Simulation summary

Experimentally, AlB2 (P6/mmm) has a formation enthalpy of -67 kJ/mol (hexagonal).
Task: estimate the rev-vdW-DF2 result for aluminum diboride (space group #191) (remark: not checked against measurements).
Answer: formation energy -0.05 eV/atom

Q: What does RPBE//rev-vdW-DF2 give for Rh2Al9 (space group #14)?
A: The formation energy is -0.49 eV/atom.

Measurements on RuTi (Pm-3m) find a formation enthalpy of -154 kJ/mol (calorimetry).
Task: estimate the RPBE on r2SCAN geometries result for RuTi (space group Pm-3m).
Answer: formation energy -0.74 eV/atom

Measurements on TaN (hexagonal) find a formation enthalpy of -252.5 kJ/mol, or -1.308 eV/atom.
Task: estimate the RPBE on rescaled r2SCAN geometries result for tantalum nitride (space group #189).
Answer: formation energy -0.98 eV/atom

In the lab, Ti4O7 (P-1) shows a formation enthalpy of -3389.6 kJ/mol, or -3.1937 eV/atom (298 K).
Q: What does RPBE//rev-vdW-DF2 give for Magnéli phase tetratitanium heptoxide (remark: not checked against measurements; open d shells are described poorly without a U)?
A: The formation energy is -2.78 eV/atom.

Experimentally, WSi2 (I4/mmm) has a formation enthalpy of -93.5 kJ/mol (298 K).
Q: What does rev-vdW-DF2 give for tetragonal WSi2 (space group I4/mmm)?
A: The formation energy is -0.29 eV/atom.

Q: What does rev-vdW-DF2 give for orthorhombic molybdenum hexafluoride (remark: not checked against measurements; has imaginary modes)?
A: The formation energy is -2.58 eV/atom.

In experiments on ScCl3 (R-3), the formation enthalpy is -919 kJ/mol.
Q: What does RPBE//rev-vdW-DF2 give for ScCl3 (space group R-3) (remark: not checked against measurements; has imaginary modes)?
A: The formation energy is -2.07 eV/atom.